N substituting for O (site 5 of 5) in Ba2TiSnO6 (Pmm2) (1 in 24) was studied in PBE (remark: doubtful), where its largest spin moment on one atom equals 0.536 μB. Within PBE, ordered AgBr0.75Cl0.25 (Pm-3m, No. 221) is found to have a lattice constant a of 5.785 Å. Within r²SCAN+rVV10, a (110)-oriented NaBi surface (P4/mmm, No. 123) (12.0 Å thick film) (remark: doubtful: it includes the strain energy of another functional's geometry) is found to have a surface energy of 0.4 J/m2. Tungsten incorporated on the niobium sublattice (W_{Nb}) in NbV3O8 (C2/m, No. 12) (1-in-4 replacement) was studied in WC, where its density of states within about 0.4 eV of the Fermi level equals 0.494 states/eV per atom, its spin polarisation near the Fermi level equals 83.89 %, its net spin moment of the cell equals 16.91 μB and its largest spin moment on one atom equals 1.347 μB. Within LDA, a (0001)-oriented D019 Mg0.25Cd0.75 surface (7.5 Å thick film) is found to have a work function of 4.3 eV. A 2D form of InGa2AlS6 (Cm, No. 8) (thickness of 2 layers) was studied in HSE06@PBE (remark: doubtful), where its electron affinity equals 5.1 eV. Within HSE03, a neutral indium vacancy defect (Vac_{In}) in InAlO3 (P63/mmc, No. 194) (periodic cell with 30 atoms) is found to have a computed widest gap near the Fermi level of 2.723 eV, a computed gap between filled and empty levels of 0.160 eV, a net spin moment of the cell of 3 μB and a largest spin moment on one atom of 0.324 μB. Within PBE+D3(BJ), hexagonal gallium(II) telluride (P63/mmc, No. 194) is found to have a volume of 30 Å³/atom. Experiment gives GaTe (C2/m) a volume of 29.94 Å³/atom (diffraction). Ge substituting for Si (next to 3 Mo, 5 Si and 2 W) in WMoSi4 (Imma) (1 in 24) was studied in r2SCAN, where its density of states within about 0.4 eV of the Fermi level equals 0.098 states/eV per atom. Within PBEsol, a (001)-oriented rutile-type silicon dioxide surface (6.7 Å thick film) is found to have an ionization energy of 6.8 eV. Experiment gives SiO2 (amorphous) an ionisation energy of 9.4 eV. BiSb5Ni6 (R32) was studied in SevenNet-l3i5 (machine-learned potential), where its shear modulus (Hill average) equals 39.83 GPa, its Young's modulus (Hill average) equals 106.2 GPa, its highest zone-centre vibration of the computed cell equals 227.9 cm⁻¹ and its energy of mixing from BiNi and SbNi in the P63/mmc structure equals 1.589 meV/atom. Sc6AlGa3N10 (Amm2, No. 38) was studied in PET-OMAD-S (machine-learned potential), where its bulk modulus equals 211 GPa. a (110)-oriented bcc tungsten surface (6.7 Å thick film) was studied in BLYP+SOC, where its work function equals 4.5 eV. Measurements on it find a work function of 5.25 eV ((110) face, clean surface). Within LDA, a neutral S vacancy in InGa3Se3S (P3m1) (32-atom cell) is found to have a computed gap between filled and empty levels of 0.111 eV. Within PBEsol, Al3PAs2 (Imm2, No. 44) is found to have a lattice constant a of 3.967 Å, a lattice constant b of 11.90 Å, a lattice constant c of 5.609 Å, a density of 3.284 g/cm³, a mean distance to the nearest neighbour of 2.401 Å and a mean distance from Al to its 4 nearest neighbours of 2.429 Å. Within HSE06, a (010)-oriented Sr2PdO3 surface (Immm, No. 71) (7.9 Å thick film) is found to have a computed smallest direct gap of 1.533 eV. Within PBE0@PBE, the (100) surface of GeSi5 (Imm2) (5.8 Å film, hydrogen-capped) is found to have a computed smallest direct gap of 2.860 eV. Within HSE06, antimony incorporated on the germanium sublattice (Sb_{Ge}) (site 5 of 5) in germanium carbide (Cm, No. 8) (1-in-15 replacement) (remark: doubtful) is found to have a net spin moment of the cell of 0.111 μB and a largest spin moment on one atom of 0.010 μB. Si2Ge5C (P3m1, No. 156) was studied in GFN1-xTB (tight binding), where its density of states within about 0.4 eV of the Fermi level equals 0.152 states/eV per atom. Within TPSS, BaLaBiCl8 (C2, No. 5) (remark: doubtful: it includes the strain energy of another functional's geometry) is found to have an energy of mixing from BaLa2Cl8 and BaBi2Cl8 in the C2/m structure of 1.672 meV/atom. Within PBE+D3(BJ), a (11-20)-oriented InGaNAs surface (R3m, No. 160) (5.6 Å thick film) is found to have an ionization energy of 4.7 eV. Within r2SCAN, a neutral arsenic vacancy defect (Vac_{As}) in B2AsSb (R3m, No. 160) (28-atom host supercell, chemical potentials taken from the elemental phases) (remark: doubtful: it includes the strain energy of another functional's geometry) is found to have a formation energy of 5.5 eV. A 2D form of ordered GaTe0.5Se0.5 (R3m, No. 160) (thickness of 3 layers) was studied in PBE+D3(BJ), where its mean distance to the nearest neighbour equals 2.518 Å, its height between the outermost atoms equals 21.18 Å and its mean spacing of the layers equals 8.135 Å. A 2D form of WSeTe (P63mc, No. 186) (1-layer-thick film) was studied in LDA (remark: doubtful), where its ionization energy equals 4.7 eV. Boron incorporated on the sulfur sublattice (B_{S}) in sulphotsumoite (Bi3Te2S) (B doping level: 25%) was studied in revPBE+D3(BJ) (remark: doubtful), where its net spin moment of the cell equals 0.115 μB and its largest spin moment on one atom equals 0.021 μB. Within PET-MAD-S 1.6 (machine-learned potential), SnSi5 (I-4m2, No. 119) (remark: without LO-TO splitting) is found to have a highest zone-center phonon frequency of 483 cm-1. Sc5InAlN7 (Cm, No. 8) was studied in AM05, where its computed widest gap near the Fermi level equals 0.706 eV and its computed gap between filled and empty levels equals 0.706 eV. Within PBEsol, a (110)-oriented FeCoNiAl surface (P4mm, No. 99) (6.1 Å thick film) is found to have a mean distance to the nearest neighbour of 2.387 Å, a distance between the film's outermost nuclei of 4.355 Å and a shortest distance between two atoms of 2.311 Å. Within PBEsol, boron incorporated on the carbon sublattice (B_{C}) in Mn3AlC (Pm-3m, No. 221) (B doping level: 25%) is found to have a lattice constant a of 3.778 Å, a mean distance from the doped site to its 6 nearest neighbours of 1.926 Å and a change in volume per atom of 1.590 %. a (010)-oriented ordered Ge0.5Si0.5O2 surface (P21/c, No. 14) (8.7 Å thick film) was studied in PBE0+D3(BJ), where its electron affinity equals 4.7 eV. Within PET-OMat-S+D3(BJ) (machine-learned potential), a neutral nitrogen vacancy defect (Vac_{N}) (site 1 of 3) in Ga2NP (P3m1, No. 156) (36-atom host supercell, chemical potentials taken from the elemental phases) is found to have a formation energy of 2.6 eV. SrCaPCl (P4/mmm, No. 123) was studied in MACE-MPA-0+D3(BJ) (machine-learned potential), where its volume equals 27 Å³/atom.